Simulation summary

Experimentally, CdTe (F-43m) has an ionisation energy of 5.9 eV (sum of gap and electron affinity). PBE0@PBE predicts that the (10-10) surface plane of hexagonal CdTe (thickness t = 12.1 Å) has an ionization potential of 6.12 eV.
PBEsol gives the (010) surface of NaNO2 (Imm2) (13.7 Å film) an ionization potential of 6.25 eV.
HSE06@PBE predicts that a two-dimensional crystal of SnPbO2 (P21/m, monoclinic) (2-layer) has an ionization potential of 4.83 eV.
PBE predicts that the (11-20) surface plane of NaNCO (R3m, rhombohedral) (thickness t = 5.2 Å) has an ionization potential of 5.89 eV.
PBEsol+D3(BJ) gives the (0001) surface plane of rhombohedral LaOF (R-3m, rhombohedral) (thickness t = 13.4 Å) an ionization potential of 5.62 eV.
SCAN gives a two-dimensional crystal of BiSbTe3 (R3m, rhombohedral) (number of layers: 1) an ionization potential of 5.20 eV.
PBE gives the (0001) surface plane of alpha-Ga2O3 (R-3c, rhombohedral) (thickness t = 6.7 Å) an ionization potential of 7.29 eV.
LAK predicts that the (11-20) surface plane of BiSb (R3m, rhombohedral) (thickness t = 6.7 Å) has an ionization potential of 4.66 eV.
HSE06 gives the (11-20) surface of O3-NaCoO2 (R-3m) (8.7 Å film) an ionization potential of 4.92 eV.
In experiments on the (110) surface of AlSb (F-43m), the ionisation energy is 5.22 eV ((110) face). r2SCAN gives the (110) surface plane of zinc-blende AlSb (thickness t = 8.7 Å) an ionization potential of 5.12 eV.
vdW-DF-cx gives the (100) surface plane of tetragonal ZrO2 (thickness t = 9.1 Å) an ionization potential of 5.19 eV.
Measurements on InCuS2 (I-42d) find an ionisation energy of 5.05 eV. PBEsol gives the (110) surface plane of chalcopyrite InCuS2 (I-42d, tetragonal) (thickness t = 3.9 Å) an ionization potential of 5.42 eV.